DFT results

Compound  Symmetry  System  Theory  Remark  Magnetic moment [μB/atom]  experiment
spinel nickel germanate  -  +2% biaxial strain in the (001) plane, other dimensions held  PBEsol0  -  0.6  -
tetragonal Co2 Ga1 V1  P4/mmm  -  r2SCAN+SOC  -  0.5  Co2 Ga1 V1 (Fm-3m): saturation moment per atom = 0.5 μB (2 K, vibrating sample magnetometry)
monoclinic C2 Fe1 N2 S2  C2/m  +1.5% uniaxial strain along [100]  r2SCAN+rVV10  not the ground state  0.6  -
orthorhombic As1 Ir2 O8 P1  Imm2  -  WC  -  0.0  -
cubic Co2 Ge1 Ti1  Fm-3m  +1% biaxial strain in the (110) plane  LDA  -  0.4  unstrained Co2 Ge1 Ti1 (L2_1 Heusler, Fm-3m): saturation moment per atom = 0.485 μB (5 K, SQUID magnetometry)
tetragonal Co2 Cu1 Ti3  P4/mmm  +1.5% biaxial strain in the (001) plane  rMS-RPBEl  -  0.2  -
orthorhombic iron tetrafluoride  Cmmm  +1.5% uniaxial strain along [100]  MS0  not the ground state  0.0  -
tetragonal Fe5 Ni1  P4/mmm  -  GGA-PBEsol  not the ground state  2.0  -
cubic Cu3 Mo1  Pm-3m  on the lattice of MoZn3  AM05  -  0.4  -
orthorhombic Co4 Gd1 La1 Lu2 Si4  Imm2  -  r²SCAN  -  0.6  -
triclinic Cu1 K4 P2 S8  P-1  -  HSE  -  0.1  -
LaFeF6  Fm-3m  +1.6% biaxial strain in the (110) plane  SCAN  -  0.6  -
tetragonal F1 Pr1 Se1  P4/nmm  -  GGA-PBEsol  -  0.7  -
MnGa  Cmcm  +3.6% shear strain between [100] and [010]  LDA  -  1.3  -
Mg2V2I3Br5  Cm  -  r2SCAN+D3(BJ)-ATM  not the ground state  0.5  -
CoNiAgIr  Pmm2  -1% uniaxial strain along [010]  r2SCAN+SOC  -  0.9  -